We ran DFT-PBE on Y6PtNi12Au4 (Im-3m) and found that its lattice constant a is 9.137 Å.

When ScBiAl<sub>2</sub>O<sub>6</sub> (P4/mmm, #123) is calculated with MACE-MPA-0 (machine-learned potential), the volume is 10.3 Å³/atom.

When Ga2TeSe (P-6m2) (-0.8% uniaxial strain along [1-100]) is calculated with PBE+D3(BJ), the calculated band gap is 0.22 eV. Experimentally, GaTe0.5Se0.5 (alloy, monoclinic, C2/m) has a band gap of 1.8 eV (nanostructure, photoluminescence).

When LiFeC2O6 (R32) (+1.5% uniaxial strain along [0001]) is calculated with PET-OMat-S (machine-learned potential), the energy relative to the unstrained cell is 0.807 meV/atom and the uniaxial stress, positive in tension is 1.662 GPa.

We ran DFT (LDA) on YCrO<sub>3</sub> (R-3c, #167) (-1% biaxial strain in the (0001) plane) and found that its largest spin moment on one atom is 2.450 μB. Experiment gives unstrained YCrO3 (Pnma) an ordered moment of 2.96 μB (for Cr, 4.2 K).

When CsGeI3 (R3m) is calculated with MACE-MPA-0 (machine-learned potential), the volume is 46.1 Å³/atom. Experiment gives it a volume of 42.79 Å³/atom (293 K, diffraction).

We ran SevenNet-l3i5 (machine-learned potential) on Fe<sub>2</sub>YSi<sub>2</sub> (I4/mmm, #139) and found that its volume is 15.0 Å³/atom.

When elpasolite Cs<sub>2</sub>LiLaCl<sub>6</sub> (Fm-3m, #225) is calculated with PET-MAD-S 1.6 (machine-learned potential), the bulk modulus is 21 GPa.

We ran DFT-PBEsol on BaSrTi<sub>2</sub>O<sub>6</sub> (Amm2, #38) and found that its mean electron mass is 0.63 m_e.

When La<sub>2</sub>YLuO<sub>6</sub> (P3m1, #156) (-2.25% biaxial strain in the (0001) plane, other dimensions held) is calculated with B3LYP, the calculated band gap is 6.12 eV.

When CrAu<sub>4</sub> (I4/m, #87) is calculated with DFT-PBE, the density is 16.05 g/cm³, the mean distance to the nearest neighbour is 2.878 Å, the lattice constant a is 6.523 Å, the lattice constant c is 4.085 Å and the mean distance from the Cr site to its 12 nearest neighbours is 2.899 Å.

We ran vdW-DF on Rb<sub>2</sub>AgSbO<sub>4</sub> (P2<sub>1</sub>/m, #11) and found that its calculated band gap is 1.35 eV.